How well do first-principles methods describe AuCl3 (P21/c)?

Volume: calculated: r2SCAN0 28.41 Å³/atom; DFT (LDA) 23.62 Å³/atom; DFT (r2SCAN) 27.95 Å³/atom; PET-OMAD-S+D3(BJ) (machine-learned potential) 23.68 Å³/atom; rVV10 25.93 Å³/atom; SCAN 27.3 Å³/atom; MACE-MPA-0+D3(BJ) (machine-learned potential) 26.99 Å³/atom; r2SCAN+D3 26.16 Å³/atom; DFT-PBEsol 27.57 Å³/atom; MACE-MPA-0 (a learned potential that was trained on PBE), at its own relaxed structure and not DFT's 32.22 Å³/atom; hybrid DFT (HSE06) 33.55 Å³/atom; PBE0 33.67 Å³/atom; PET-OMat (a learned potential that was trained on PBE), at its own relaxed structure and not DFT's 33.92 Å³/atom; rev-vdW-DF2 25.92 Å³/atom | lab: 26.81 Å³/atom (diffraction)
Density: calculated: HSE06+D3 4.418 g/cm³; r2SCAN+D4 4.75 g/cm³; r2SCAN+rVV10 4.91 g/cm³; r2SCAN+D3(BJ) 4.857 g/cm³; rev-vdW-DF2 4.858 g/cm³ | lab: 4.67 g/cm³; 4.7 g/cm³
Formation energy: calculated: optB88-vdW -0.452 eV/atom; vdW-DF2 -0.469 eV/atom; PBE0 -0.312 eV/atom; r2SCAN, corrected for spin-orbit coupling -0.432 eV/atom; rev-vdW-DF2 -0.397 eV/atom; DFT-PBEsol -0.328 eV/atom; r2SCAN0 -0.379 eV/atom; r2SCAN-L -0.407 eV/atom; PET-OMat (a learned potential that was trained on PBE), at its own relaxed structure and not DFT's -0.283 eV/atom; DFT (LDA) -0.456 eV/atom; vdW-DF3-opt2 -0.423 eV/atom; hybrid DFT (HSE06) -0.312 eV/atom; DFT (r2SCAN) -0.407 eV/atom; HSEsol -0.313 eV/atom | lab: -118 kJ/mol, or -0.306 eV/atom (formation enthalpy, monoclinic, 298.15 K); -117.6 kJ/mol, or -0.3047 eV/atom (formation enthalpy, 298.15 K); -28.1 kcal/mol, or -0.305 eV/atom (formation enthalpy, 298 K); -115.06 kJ/mol, or -0.29813 eV/atom (formation enthalpy, 298 K)